1. Pb₅S₃Se₂ in R3̄m, #166, (112̄0) face, slab thickness = 8.5 Å: PBEsol electron affinity 3.50 eV
2. Cd2STe in P-4m2, As substituting for Te, 1 in 8: PW91 (remark: doubtful: it includes the strain energy of another functional's geometry) substitution energy 1.38 eV
3. Al₂SeTe in P6̄m2, #187: HSE06 calculated bandgap 1.39 eV
4. As₄Mo₃Nb in Pm, #6, V_Mo (q = 0) center (site 3 of 3), -1% biaxial strain in the (001) plane of the ordered structure, 32-atom supercell, referenced to the pure elements: SevenNet-0 (machine-learned potential) formation energy E_f 0.50 eV
5. Si₃Sn in Pmn2₁, #31, (100) face, H-capped slab of thickness 4.0 Å: WC calculated E_g (direct) 1.971 eV
6. 2H-CSi: PBEsol+D3 volume 10.4 Å3/atom [measured: volume 10.34 Å³/atom (diffraction)]
7. HfReSi in P6̄2m, #189: MACE-MPA-0 (machine-learned potential) formation energy per atom -0.78 eV atom⁻¹
8. O₂PbSn in P4/nmm, #129, 2D slab, N = 4 layers: LDA VBM depth below vacuum 5.00 eV
9. NbW in Cmmm, #65, (010) face, slab thickness = 18.2 Å: PBE calculated bandgap 0.00 eV
10. bcc Nb, Zr_Nb center, 1/32 substitution: LDA a-axis length 3.256 Å, average distance from the impurity site to the 8 nearest atoms 2.871 Å, ΔV/V (per-atom volumes) 0.652 %
11. Ba₂IrO₄ in I4/mmm, #139, (001) face, slab thickness = 19.6 Å: optB88-vdW (remark: doubtful: it includes the strain energy of another functional's geometry) E_surf 0.56 J/m²
12. In2SeS in R3m, sheet, 4 layers: r2SCAN+rVV10 (remark: doubtful) VBM depth below vacuum 6.12 eV